When MgYAlPb2 [P3m1, trigonal] is calculated with DFT-PBEsol, the lattice constant a is 4.600 angstrom, the unit-cell parameter c is 7.280 angstrom, the density ρ is 6.903 g/cm³ and the mean nearest-neighbour (NN) spacing is 2.897 angstrom.
In experiments on unstrained BeS (ZnS type, F-43m), the density is 2.36 g/cm³. We ran DFT-r2SCAN on wurtzite BeS [P63mc] (+0.75% biaxial strain in the (11-20) plane) and found that its lattice constant a is 3.453 angstrom, its unit-cell parameter c is 5.709 angstrom, its density ρ is 2.326 g/cm³, its mean nearest-neighbour (NN) spacing is 2.113 angstrom, its minimum first-shell distance around Be is 2.113 angstrom and its longest Be–neighbour distance in the first coordination sphere is 2.133 angstrom.
When unstrained TiPt3 (Pm-3m) is measured, a = 3.916 Å (experimental value quoted from earlier literature). We ran DFT-r2SCAN on L12 TiPt3 [Pm-3m] (-1% uniaxial strain along [111]) and found that its lattice constant a is 3.915 angstrom, its density ρ is 17.52 g/cm³, its mean nearest-neighbour (NN) spacing is 2.757 angstrom, its minimum first-shell distance around Ti is 2.757 angstrom, its longest Ti–neighbour distance in the first coordination sphere is 2.780 angstrom and its mean ε_trans is 0.271 %.
Measurements on unstrained Mn3Ga (I4/mmm) find a = 3.909, c = 7.098 Å (300 K, powder XRD). Measurements on unstrained Mn3Ga (tetragonal, I4/mmm) find a density of 7184 kg/m³ (300 K, from X-ray cell). When D022-Mn3Ga [I4/mmm] (-2% uniaxial strain along [001]) is calculated with DFT-r2SCAN, the lattice constant a is 3.840 angstrom, the unit-cell parameter c is 7.166 angstrom, the density ρ is 7.372 g/cm³, the mean nearest-neighbour (NN) spacing is 2.626 angstrom, the minimum first-shell distance around Ga is 2.626 angstrom and the longest Ga–neighbour distance in the first coordination sphere is 2.715 angstrom.
When Y2C3N6 [C2/m, monoclinic] (-4.5% (001) biaxial strain) is calculated with DFT-HSE06, the lattice constant a is 13.65 angstrom, the cell length b is 3.621 angstrom, the unit-cell parameter c is 5.278 angstrom, the density ρ is 3.803 g/cm³, the mean nearest-neighbour (NN) spacing is 1.417 angstrom and the minimum first-shell distance around C is 1.196 angstrom.
We ran DFT-r2SCAN on B4PAsSb2 [Pmm2] (at 12 GPa) and found that its lattice constant a is 3.406 angstrom, its cell length b is 3.410 angstrom, its unit-cell parameter c is 9.709 angstrom, its density ρ is 5.782 g/cm³, its mean nearest-neighbour (NN) spacing is 2.066 angstrom and its minimum first-shell distance around P is 1.985 angstrom.
In experiments on LaSn3 (Pm-3m), a = 4.77 Å (L1_2). When L12 LaSn3 [Pm-3m] is calculated with DFT-r2SCAN, the lattice constant a is 4.799 angstrom, the density ρ is 7.440 g/cm³ and the mean nearest-neighbour (NN) spacing is 3.393 angstrom.
When InAlPAs [P3m1, trigonal] is calculated with DFT-r2SCAN, the lattice constant a is 4.085 angstrom, the unit-cell parameter c is 6.713 angstrom, the density ρ is 4.240 g/cm³, the mean nearest-neighbour (NN) spacing is 2.438 angstrom, the minimum first-shell distance around Al is 2.367 angstrom and the longest Al–neighbour distance in the first coordination sphere is 2.486 angstrom.
We ran DFT-r2SCAN on V2Al3 [C2/m] (-2% uniaxial strain along [001]) and found that its lattice constant a is 9.061 angstrom, its cell length b is 3.426 angstrom, its unit-cell parameter c is 6.297 angstrom, its density ρ is 4.270 g/cm³, its mean nearest-neighbour (NN) spacing is 2.605 angstrom and its minimum first-shell distance around V is 2.549 angstrom.
We ran DFT-r2SCAN on ZrGaAl2 [I4/mmm] and found that its lattice constant a is 3.911 angstrom, its unit-cell parameter c is 9.127 angstrom, its density ρ is 5.112 g/cm³, its mean nearest-neighbour (NN) spacing is 2.766 angstrom, its minimum first-shell distance around Ga is 2.766 angstrom and its longest Ga–neighbour distance in the first coordination sphere is 3.005 angstrom.
We ran DFT-r2SCAN on YPtAu2 [I4/mmm, tetragonal] and found that its lattice constant a is 4.106 angstrom, its unit-cell parameter c is 8.901 angstrom, its density ρ is 15.00 g/cm³ and its mean nearest-neighbour (NN) spacing is 2.903 angstrom.
As measured, MoP (P-6m2) has a = 3.226 Å (WC-type hexagonal, single crystal, 300 K, single-crystal X-ray diffraction) and a density of 7.34 g/cm³. When MoP [P-6m2] is calculated with DFT-r2SCAN, the lattice constant a is 3.237 angstrom, the unit-cell parameter c is 3.182 angstrom, the density ρ is 7.301 g/cm³, the mean nearest-neighbour (NN) spacing is 2.454 angstrom and the mean separation ⟨d⟩ between phosphorus and its 6 closest neighbors is 2.454 angstrom.